Simulation summary

crystal & symmetry & functional & formation energy from the elements [eV atom⁻¹] & measured \\
\hline
LiAcTi2O6 & Pmm2 & r²SCAN+rVV10 & -3.4 & - \\
MoB & Pnma & r2SCAN & -0.5 & MoB (phase not stated): formation enthalpy -0.455 eV/atom (298 K) \\
Sr2TiGeO6 & P4/mmm & r2SCAN & -3.0 & - \\
α-PbO2 & Pbcn & r2SCAN & -1.0 & formation enthalpy -265.8 kJ/mol (α, 298 K) \\
HgO & C2/c & rev-vdW-DF2 & -0.4 & HgO (yellow, Pnma): formation enthalpy -90.46 kJ/mol (298 K) \\
CdO & P4$_2$/mnm & HSE06 & -1.0 & CdO (monteponite, Fm-3m): formation enthalpy -258.35 kJ/mol \\
SrCO$_3$ & P6$_3$mc & r2SCAN & -2.4 & SrCO3 (strontianite, Pnma): formation enthalpy -291.4 kcal/mol, or -2.527 eV/atom \\
InP$_3$ & R$\bar{3}$m & r²SCAN+rVV10 & -0.2 & - \\
Na$_2$Zn$_2$O$_3$ & P2$_1$/c & r2SCAN & -1.6 & - \\
Tl2MgHfS4 & C2/c & r²SCAN+rVV10 & -1.3 & - \\
TlSbF6 & R-3m & r²SCAN+rVV10 & -2.5 & - \\
RbVB2O6 & Cc & LDA & -2.6 & - \\
CsCu$_2$S$_2$ & Pnnm & r²SCAN+rVV10 & -0.7 & - \\
SnSb2Te4 & R-3m & optB86b-vdW & -0.2 & formation enthalpy -140.4 kJ/mol (298 K, EMF) \\
Li$_6$Al$_5$H$_5$ & R$\bar{3}$m & r²SCAN+rVV10 & -0.3 & - \\
Li7BeB & P-6m2 & r2SCAN & 0.1 & - \\
Li$_2$CaSi & Pmmn & r2SCAN & -0.4 & - \\
YZrAs$_2$ & R$\bar{3}$m & r2SCAN & -1.5 & - \\
Lu$_5$Ir$_2$ & C2/c & r2SCAN & -0.8 & - \\
KTe & P6$_3$/mmc & r2SCAN & -1.0 & - \\
BaPd2Zn2 & I4/mmm & r2SCAN & -0.5 & - \\
KCd$_4$As$_3$ & P4/mmm & r²SCAN+rVV10 & -0.3 & - \\
Ge$_3$Se$_2$Br$_2$ & Pc & r²SCAN+rVV10 & -0.3 & - \\
NH$_4$SbS$_2$ & C2/c & r²SCAN+rVV10 & -0.4 & - \\
KNa$_2$TaO$_4$ & P2/c & r2SCAN & -2.5 & - \\
YAgS$_2$ & I4$_1$md & HSE06 & -1.5 & - \\
SrPb3O6 & R3 & r2SCAN & -1.5 & - \\
ScRu$_2$In & Fm$\bar{3}$m & r2SCAN & -0.3 & - \\
Pt6ZnGa8Ge3 & P-4m2 & r2SCAN & -0.5 & - \\
KCaPd$_2$H$_4$ & P4/mmm & r2SCAN & -0.5 & - \\
B2 ScRu & - & r²SCAN+rVV10 & -0.5 & formation enthalpy -89 kJ/mol, or -0.4612 eV/atom (powder, direct synthesis calorimetry) \\
PbC$_4$O$_4$ & C2/m & r²SCAN+rVV10 & -0.7 & - \\